Computed values

niobium(IV) telluride (NbTe₂), 2D sheet, in the unit cell of VTe₂ | GGA-PBEsol | mean NN distance 2.775 angstrom | geometric thickness (center to center of the outermost atoms) 3.802 angstrom | mean distance d_avg of the 6 nearest atoms from the Nb site 2.775 angstrom
Ga3AlN2As2 (space group P-4m2) | GGA-PBEsol | density ρ 5.411 g cm⁻³ | mean NN distance 2.143 angstrom | unit-cell edge length a 3.623 angstrom | unit cell dimension c 9.681 angstrom | mean distance d_avg of the 4 nearest atoms from the N site 2.020 angstrom
CsCoTiF₇ (space group Cmcm) | r²SCAN | maximum spin magnetic moment on a single atom 2.740 Bohr magnetons
ordered Ga₀.₅Al₀.₅P (space group P3m1) | MACE-MPA-0+D3(BJ) (machine-learned potential) | elastic constant C44 35.14 GPa | ν_VRH 0.300 | HV (empirical estimate) 6.488 GPa | isotropic aggregate VP 6.820 km/s | shear sound speed (polycrystalline) 3.643 km/s | θD from the mean sound velocity 443.8 K
ordered WGe₀.₅Si₁.₅ (space group Amm2), biaxially strained by +3% in the (100) plane | PET-OMAD-S (machine-learned potential) | mean atomic volume 14.4 Å3/atom
YAlN₂ (space group R-3m) | SCAN | electron effective mass 0.33 m0
beta1-trinickel silicide | MACE-MPA-0 (machine-learned potential) | mean atomic volume 10.8 Å3/atom
tungsten(IV) sulfide (WS₂) (space group P6₃/mmc), in the unit cell of WSe₂ | DFT-LDA | lowest optical-branch frequency at the BZ center (negative for an imaginary mode) 12.61 1/cm
GaSc₃O₆ (space group R3) | r²SCAN | enthalpy of formation -3.37 eV/atom
Ga3AsP2O12 (space group C2), -0.8% biaxial strain in the (001) plane | r²SCAN | electron effective mass 0.57 m0
YRh3C (space group Pm-3m), +3% uniaxial strain along [111] | r2SCAN+D3(BJ) | lowest optical-branch frequency at the BZ center (negative for an imaginary mode) 79.27 1/cm
MoSeTe (space group P-6m2), biaxially strained by +1% in the (0001) plane | rev-vdW-DF2 | total energy per atom referenced to zero strain 2.375 meV per atom | average in-plane stress (tensile positive) 1.736 GPa
GaAlAs2 (space group Cm), +1.6% uniaxial strain along [100] | GGA-PBEsol | electron effective mass 0.07 m0
lithium alanate (LiAlH₄) (space group I4₁/a), +2% strain applied along the [001] axis | GGA-PBEsol | average Poisson strain -0.248 %
zinc-blende GaSb (space group F-43m), +1.6% uniaxial strain along [001] | r²SCAN | total energy per atom referenced to zero strain 1.473 meV per atom | uniaxial stress (+ tensile, − compressive) 1.034 GPa
Zr₂V₃W₄Mo (space group Cmm2), uniaxially strained by +3% along [010], zero transverse strain | GGA-PBEsol | density of states within about 0.2 eV of the Fermi energy 0.963 states/eV per atom | total energy per atom referenced to zero strain 12.96 meV per atom | uniaxial stress (+ tensile, − compressive) 8.826 GPa
ordered MoSe₁.₅Te₀.₅ (space group P-3m1) | PBE+D3(BJ) (remark: doubtful: the gap is so narrow that the bands may be inverted) | electron effective mass 0.59 m0
bcc elemental iron (space group Im-3m) | GGA-PBEsol | θD from the mean sound velocity 520.0 K [expt.: Debye temperature = 460 K (298 K, calorimetric, from heat capacity)]
NaCl-type tin monoarsenide, applied [110]–[001] shear of +1.2% | GGA-PBE (remark: doubtful: the k-mesh, or the interpolation on it, may be too coarse) | total energy per atom referenced to zero strain 0.294 meV per atom | shear stress component 0.346 GPa
thortveitite-type dimanganese diphosphate | PBE+U | enthalpy of formation -2.59 eV/atom
AuCuZn₂ (space group Fm-3m), in the unit cell of AuAgZn₂ | PW91 | density of states within about 0.2 eV of the Fermi energy 0.262 states/eV per atom | average vF 13.36 10⁵ m/s
Ga₂NP (space group P3m1) | PET-MAD-S 1.6 (machine-learned potential) (remark: without LO-TO splitting) | top zone-centre optical mode 573 1/cm
Zr2MoRh3 (space group R-3m), -3% biaxial strain in the (0001) plane | GGA-PBE | mean atomic volume 16.4 Å3/atom
TaWMoS₆ (space group P3m1) | DFT-LDA | density of states within about 0.2 eV of the Fermi energy 0.268 states/eV per atom
dichromium pentafluoride (Cr₂F₅) (space group C2/c), ferromagnetic order | r²SCAN | net magnetization 1.00 μB/atom
CuNi₂O₄ (space group Fd-3m) | DFT-LDA (remark: doubtful: a missing or small moment may come from starting with too little spin, or none) | density of states within about 0.4 eV of the Fermi energy 0.582 states/eV per atom
wurtzite cadmium(II) selenide, -1.5% strain applied along the [0001] axis | HSE06@PBE | calculated energy band gap 1.48 eV [expt.: unstrained CdSe (P63mc): band gap = 1.7 eV (bulk)]
CsMgBiH₆ (space group P3m1) | SevenNet-0 (machine-learned potential) (remark: without LO-TO splitting) | top zone-centre optical mode 1630 1/cm
BaCu₃Ru₄O₁₂ (space group Im-3) | SevenNet-l3i5 (machine-learned potential) | enthalpy of formation -1.01 eV/atom
β-carborundum, +1.5% strain applied along the [110] axis | GW (G0W0 from PBEsol) | calculated energy band gap 2.10 eV [expt.: unstrained SiC (3C, F-43m): band gap = 2.36 eV (approximate)]
layered rock-salt sodium indate, in the unit cell of CuInO₂ | LDA (VWN) | calculated energy band gap 0.94 eV [expt.: unstrained NaInO2 (rhombohedral delafossite, R-3m): band gap = 3.9 eV (powder, diffuse reflectance spectroscopy)]
RuNiGe₂ (space group P2₁) | GGA-PBE | min. Ru–1NN distance 2.460 angstrom | d_max from Ru to its first coordination shell 3.041 angstrom